Computed values

formula  space group  method  volume per atom [A^3/atom]  expt.
K3HCl2  P-3m1  DFT (r2SCAN)  29  -
Cs2K2SSe  R3m  DFT (r2SCAN)  42  -
Ca2O4Sn  Pbam  PET-OMat-S (machine-learned potential)  13  volume = 13.02 Å³/atom (diffraction)
SiSnO4  Cmmm  DFT (r2SCAN)  10  -
AlBGa2P4  P3m1  GFN1-xTB (tight binding)  20  -
CoMn7  Fm-3m  DFT (PBEsol)  10  -
AlGa2P2Sb  Cm  hybrid DFT (HSE06)  23  -
Ba2BrClMgS2  I4mm  SevenNet-0 (machine-learned potential)  30  -